First-principles data

We ran N12 on Hf3ZrSb2As2 in P3m1, #156 and found that its density of states within about 0.4 eV of the Fermi level is 0.292 states/eV per atom.

When U2SbAsSe2 in P2_1/m, #11 is calculated with MACE-MPA-0 (machine-learned potential), the formation energy is -0.9 eV/atom.

When Rh4Pt5 in I4/mmm, #139 is calculated with PET-OMAD-S (machine-learned potential), the volume is 14 Å³/atom.

We ran HSE06 on C_Ge (site 2 of 2) in GeS2 in Fdd2, #43 (1 in 12) and found that its computed widest gap near the Fermi level is 3.338 eV and its computed gap between filled and empty levels is 3.338 eV. Experiment gives undoped GeS2 (amorphous) an optical gap of 3.15 eV.

We ran r2SCAN on Mg2GeO4 in Pnma and found that its volume is 11 Å³/atom. Experimentally, Mg2GeO4 (Fd-3m) has a volume of 10.01 Å³/atom (diffraction).

We ran LDA on neutral In_Sc in Y3Sc2InN6 in P2/m, #10 (24-atom cell, from the pure elements) (remark: doubtful: it includes the strain energy of another functional's geometry) and found that its formation energy is 4.2 eV.

We ran PBEsol on HfAgZn in P4/nmm, #129 and found that its bulk modulus is 117 GPa.

When Sc_Ti in TiWCoPt in Pmmm, #47 (1 in 8) is calculated with r2SCAN, the density of states within about 0.4 eV of the Fermi level is 0.835 states/eV per atom.

We ran MS1 on the (10-10) surface plane of Nb2Ru in P-3m1, #164 (3.9 Å film) (remark: doubtful: it includes the strain energy of another functional's geometry) and found that its surface energy is 2.7 J/m2.

When neutral V_Se (next to 3 Hf) in HfTaS2Se2 in P3m1, #156 (24-atom cell, from the pure elements) is calculated with rVV10, the formation energy is 3.4 eV.

We ran r2SCAN+rVV10 on ilmenite-type SnTiO3 in R-3 and found that its formation energy is -2.6 eV/atom.

We ran PBEsol on neutral V_Zn in MgZnTe2 in Pnma, #62 (32-atom cell, from the pure elements) (remark: doubtful) and found that its formation energy is 2.5 eV.

We ran PBEsol on Sb_Zn in Zn2Ti3O8 in C2/m, #12 (1 in 4) (remark: doubtful: the moment doesn't fit the electron count, so bands are partly filled on this k-mesh) and found that its net spin moment of the cell is 0.875 μB and its largest spin moment on one atom is 0.269 μB.

When CaMg6Gd in P-6m2 is calculated with HSE06, the density of states within about 0.4 eV of the Fermi level is 0.525 states/eV per atom, the spin polarisation near the Fermi level is -0.80 % and the largest spin moment on one atom is 7.456 μB.

We ran TPSS on neutral In_Bi in In2SbBi in I-42d, #122 (32-atom cell, from the pure elements) (remark: doubtful: it includes the strain energy of another functional's geometry) and found that its formation energy is 0.7 eV.

When Cs4HgP2 in R-3m, #166 is calculated with HSE06, the formation energy is -0.4 eV/atom.